Computed values

Compound  Symmetry  Theory  Result  expt.
PtSr2O3  Immm, #71  DFT-HSE06  calculated smallest valence-to-conduction band separation at the same k-point 2.54 eV  -
V3PaO6  R3, #146  DFT-HSE06  calculated smallest valence-to-conduction band separation at the same k-point 1.23 eV  -
MnCd2Te3  Imm2, #44  DFT-HSE06  calculated smallest valence-to-conduction band separation at the same k-point 2.09 eV; calculated SOC-corrected band gap 1.92 eV  -
MoMn2P12  C2/c  DFT-HSE06  calculated smallest valence-to-conduction band separation at the same k-point 1.17 eV; density ρ 4.51 g cm⁻³; energy relative to competing phases 16 meV atom⁻¹  -
RuSr2H6  Fm-3m, #225  DFT-HSE06  calculated smallest valence-to-conduction band separation at the same k-point 3.69 eV  -
Al2CS  R-3m, #166  DFT-HSE06  calculated smallest valence-to-conduction band separation at the same k-point 3.97 eV  -
InGaS3  Cmc21  HSE06+D3  calculated smallest valence-to-conduction band separation at the same k-point 3.00 eV; density ρ 4.34 g cm⁻³; energy relative to competing phases -10 meV atom⁻¹  InGaS3 (P61): band gap 2.73 eV (imaging spectroscopic ellipsometry)
kesterite ZnCu2SiTe4  -  DFT-HSE06  calculated smallest valence-to-conduction band separation at the same k-point 1.48 eV  ZnCu2SiTe4 (tetragonal, I-42m): band gap 1.47 eV